At the HSE06+D3(BJ) level, an atomically thin sheet of ordered BiSbSe1.5Te1.5 (space group Pm, no. 6) (1-layer slab) shows a computed lowest direct band-gap energy E_dir of 1.146 eV. According to rev-vdW-DF2, an atomically thin sheet of ordered Hf0.5Zr0.5S2 (space group C2/m, no. 12) (2-layer slab) has a computed lowest direct band-gap energy E_dir of 1.041 eV. At the HSE06@PBE level, a film, in (0001) orientation, of Y2O3 (thickness t ≈ 10 Å) shows a computed lowest direct band-gap energy E_dir of 3.980 eV. According to HSE06@PBE, a film, in (11-20) orientation, of ZnSiCS (film thickness ~8 Å, plane indexed on the ordered lattice, Te replacing the outermost S atoms) has a computed lowest direct band-gap energy E_dir of 1.470 eV. At the HSE06@PBE level, an atomically thin sheet of β-InSe (1-layer slab) shows a computed lowest direct band-gap energy E_dir of 2.375 eV. Measurements on InSe (P63/mmc) find a band gap of 1.34 eV (as the energy of the lowest free exciton, at 17 K, by optical absorption, on a single crystal). According to PBE+D3(BJ), an atomically thin sheet of W2MoS3Se3 (space group Cm, no. 8) (1-layer slab) has a computed lowest direct band-gap energy E_dir of 1.701 eV. At the HSE06@PBE level, Ca2NCl(11-20) surface (space group R-3m, no. 166) (slab thickness = 10.9 Å) shows a computed lowest direct band-gap energy E_dir of 2.247 eV. At the PBE level, 4H-Ge(0001) surface (space group P6_3/mmc, no. 194) (H-terminated 13.4 Å slab) (remark: doubtful: the gap is so narrow that the bands may be crossed or inverted) shows a computed lowest direct band-gap energy E_dir of 0.134 eV. At the HSE06@PBE level, ordered Sn0.5Ge0.5Se (space group P2_1/m, no. 11) shows a computed lowest direct band-gap energy E_dir of 1.237 eV. According to PBE, ScZnAlO4(11-20) surface (space group R3m, no. 160) (slab thickness = 8.0 Å) has a computed lowest direct band-gap energy E_dir of 3.344 eV. According to PW91, ZnP2O6 (space group C2/c, no. 15) has a computed lowest direct band-gap energy E_dir of 4.633 eV. At the HSE06@PBE level, Ga2AlAs3(010) surface (space group Imm2, no. 44) (slab thickness = 18.1 Å) shows a computed lowest direct band-gap energy E_dir of 1.877 eV. At the LDA level, an atomically thin sheet of ordered Hf0.5Ti0.5S2 (space group P2/m, no. 10) (2-layer slab) shows a computed lowest direct band-gap energy E_dir of 0.211 eV. At the HSE03 level, a sheet of GeSSe (space group P3m1) (1 layer) shows a computed lowest direct band-gap energy E_dir of 1.240 eV. According to HSE06@PBE, a film, in (10-10) orientation, of ZnO (thickness t ≈ 11 Å) has a computed lowest direct band-gap energy E_dir of 2.486 eV. At the HSE06@PBE level, the (010) surface of InGaS3 (space group Cc) (10.0 Å film) shows a computed lowest direct band-gap energy E_dir of 1.462 eV. As measured, bulk InGaS3 (P61) has a band gap of 2.73 eV (imaging spectroscopic ellipsometry). According to HSE06@PBE, WMoO6 (space group Pm) has a computed lowest direct band-gap energy E_dir of 3.980 eV. According to r2SCAN, NaGaTe2(101) surface (space group I4/mcm, no. 140) (slab thickness = 7.8 Å) has a computed lowest direct band-gap energy E_dir of 1.469 eV. According to HSE06@PBE, BaZnPF (space group P4/nmm, no. 129) has a computed lowest direct band-gap energy E_dir of 1.175 eV. At the HSE06@PBE level, Rb2S3(100) surface (space group Cmc2_1, no. 36) (slab thickness = 7.6 Å) shows a computed lowest direct band-gap energy E_dir of 2.686 eV. At the LDA level, AsI3 (space group P-31m, no. 162) shows a computed lowest direct band-gap energy E_dir of 1.885 eV. At the HSE06@PBE level, w-BN(11-20) surface (slab thickness = 6.4 Å) shows a computed lowest direct band-gap energy E_dir of 5.495 eV. In experiments on BN (hexagonal layered, P63/mmc), the smallest direct gap is 6.36 eV (film, 300 K, photocurrent excitation spectroscopy). At the HSE06 level, TlGaPAs(11-20) surface (space group R3m, no. 160) (slab thickness = 6.2 Å) shows a computed lowest direct band-gap energy E_dir of 1.072 eV. According to PBE0@PBE, CsBaI3 (space group Pnma) has a computed lowest direct band-gap energy E_dir of 5.505 eV.